Computed values

When Sn$_{6}$Ge$_{3}$PbSi$_{2}$ (space group C2, No. 5) is calculated with GGA-PBE, the volume is 31 Å³ per atom. We ran PBE+D2 on a neutral O vacancy (site 2 of 3) in Mg3H4O5 (space group P-3m1) (48-atom cell, from the pure elements) (remark: doubtful: it includes the strain energy of another functional's geometry) and found that its formation energy is 3.9 eV. When a (100)-oriented PtPdGe$_{2}$ surface (space group Pmn2$_{1}$, No. 31) (thickness t = 3.7 Å) is calculated with GGA-PBE, the mean distance to the nearest neighbour is 2.549 Å, the distance between the film's outermost nuclei is 2.798 Å and the shortest distance between two atoms is 2.549 Å. We ran GGA-PBEsol on ordered GaSb$_{0.75}$As$_{0.25}$ (space group P$\bar{4}$3m, No. 215) and found that its density of states within about 0.4 eV of the Fermi level is 0.040 states/eV per atom, its shear modulus (Hill average) is 32.77 GPa, its Young's modulus (Hill average) is 82.03 GPa, its energy of mixing from GaSb and GaAs in the F-43m structure is 21.43 meV/atom, its Poisson's ratio (Hill average) is 0.252 and its Vickers hardness (empirical estimate) is 4.949 GPa. When a (001)-oriented γ-Ni surface (thickness t = 6.9 Å) is calculated with GGA-PBEsol, the density of states within about 0.2 eV of the Fermi level is 1.785 states/eV per atom, the spin polarisation near the Fermi level is -80.81 % and the largest spin moment on one atom is 0.700 μB. We ran GGA-PBEsol on a sulfur atom occupying a nitrogen lattice site in NbZrN$_{2}$ (space group P$\bar{6}$m2, No. 187) (1 out of 18) and found that its density of states within about 0.4 eV of the Fermi level is 0.381 states/eV per atom. When a (0001)-oriented Li$_{5}$Sn$_{2}$ surface (space group R$\bar{3}$m, No. 166) (thickness t = 19.8 Å) is calculated with r²SCAN, the density of states within about 0.2 eV of the Fermi level is 0.336 states/eV per atom. When a neutral Cr vacancy in ZnCr2O4 (space group Fd-3m) (28-atom cell) is calculated with GGA-PBEsol (remark: not the ground state), the net spin moment of the cell is 18 μB and the largest spin moment on one atom is 2.758 μB. When a (010) thin film of K$_{2}$Au$_{2}$GeSe$_{4}$ (approximately 10 Å thick, indexed in the ordered unit cell, with Te on the outermost Se sites) is calculated with HSE06@PBE, the theoretical smallest direct gap is 2.067 eV. When a neutral zirconium vacancy in rock-salt ZrC (32-site supercell) is calculated with LDA (VWN), the density of states within about 0.4 eV of the Fermi level is 0.270 states/eV per atom. We ran HSE06+D3(BJ) on Mg4Se3Te (space group Cm) and found that its theoretical band gap is 2.9 eV. When a neutral germanium vacancy in ZnGeN$_{2}$ (space group R$\bar{3}$m, No. 166) (28-atom supercell, elemental reference states) is calculated with PBEsol+D3 (remark: doubtful: it includes the strain energy of another functional's geometry), the formation energy is 5.4 eV. When neutral antisite selenium on the sulfur sublattice (site 1 of 2) in Cd$_{5}$ZnS$_{2}$Se$_{4}$ (space group P3m1, No. 156) (36-site supercell) is calculated with GGA-PBE (remark: doubtful), the theoretical gap between filled and empty levels is 0.665 eV. When La$_{3}$YZr$_{4}$O$_{14}$ (space group R$\bar{3}$m, No. 166) is calculated with SevenNet-0+D3(BJ) (machine-learned potential), the elastic Debye temperature is 500.4 K. We ran DFT-LDA on a (110)-oriented bcc Mo surface (thickness t = 6.7 Å) (remark: doubtful: it includes the strain energy of another functional's geometry) and found that its surface energy is 3.4 J/m². Experimentally, Mo (Im-3m) has a mean surface energy of 1.96 J/m² (solid-vapor, at the melting point). We ran DFT-LDA on ordered InTe$_{0.5}$Se$_{0.5}$ (space group P3m1, No. 156) and found that its volume is 31 Å³ per atom. We ran DFT-LDA on a (010)-oriented LaCu$_{2}$InO$_{4}$ surface (space group C2/m, No. 12) (thickness t = 5.5 Å) (remark: doubtful: it includes the strain energy of another functional's geometry) and found that its surface energy is 0.9 J/m². We ran r²SCAN on a (010)-oriented Nb$_{3}$CN$_{2}$ surface (space group Amm2, No. 38) (thickness t = 4.6 Å) and found that its density of states within about 0.2 eV of the Fermi level is 1.135 states/eV per atom. We ran HSE06@PBE on a (100)-oriented K$_{2}$HgO$_{2}$ surface (space group I4/mmm, No. 139) (thickness t = 5.8 Å) and found that its theoretical band gap is 1.9 eV. We ran EAM (force field) on the (0001) surface of Zr2Ta3 (space group R-3m) (9.8 Å film) and found that its surface energy is 1.9 J/m². We ran CHGNet 0.3.0+D3(BJ) (machine-learned potential) on Sr2NiWO6 (space group I4/m) (remark: not the ground state) and found that its volume is 13 Å³ per atom. In experiments on it, the volume is 12.22 Å³/atom (diffraction). When ordered Cs$_{2}$PbSn$_{0.5}$Ge$_{0.5}$I$_{6}$ (space group Pm, No. 6) is calculated with DFT-LDA, the mean electron effective mass is 0.49 electron masses. We ran GGA-PBE on neutral antisite germanium on the silicon sublattice (site 5 of 5) in ordered Ge$_{0.5}$Si$_{2.5}$N$_{4}$ (space group Pm, No. 6) (28-site supercell) and found that its mean outward shift of the defect site's first shell of neighbours is 0.079 Å and its largest shift of a host atom is 0.090 Å. We ran Tersoff (force field) on the (11-20) surface of Si3C (space group P3m1) (10.1 Å film) and found that its surface energy is 0.8 J/m². We ran PBE+D4 on the (100) surface of beta-Ga2O3 (space group C2/m) (12.1 Å film) and found that its theoretical smallest direct gap is 1.980 eV. Experiment gives bulk Ga2O3 (β, C2/m) a smallest direct gap of 4.9 eV (ARPES). We ran r²SCAN+rVV10 on a two-dimensional crystal of tetragonal PbO (5 ML) and found that its ionization potential is 4.3 eV. When LaNi$_{2}$P$_{2}$ (space group I4/mmm, No. 139) is calculated with r²SCAN, the volume is 15 Å³ per atom. Measurements on it find a volume of 15.47 Å³/atom (diffraction). We ran r²SCAN on a neutral germanium vacancy (site 4 of 5) in Ge$_{5}$Si$_{7}$ (space group P3m1, No. 156) (36-atom supercell, Si-rich conditions) (remark: doubtful: it includes the strain energy of another functional's geometry) and found that its formation energy is 3.8 eV. We ran DFT-LDA on a (010)-oriented NiSb$_{2}$ surface (space group Pnnm, No. 58) (thickness t = 15.9 Å) and found that its work function is 4.6 eV. We ran HSE on a (11$\bar{2}$0)-oriented Al$_{2}$CTe surface (space group R3m, No. 160) (thickness t = 7.3 Å) and found that its electron affinity is 3.6 eV. When a (100)-oriented In$_{2}$O$_{3}$ surface (space group Pbcn, No. 60) (thickness t = 12.0 Å) is calculated with GGA-PBEsol, the electron affinity is 5.0 eV. In experiments on In2O3 (Ia-3), the electron affinity is 4.5 eV. When a sheet of C is calculated with GGA-PBE (remark: doubtful: the k-mesh, or the interpolation on it, may be too coarse), the mean in-plane Young's modulus of the sheet is 241.6 N/m.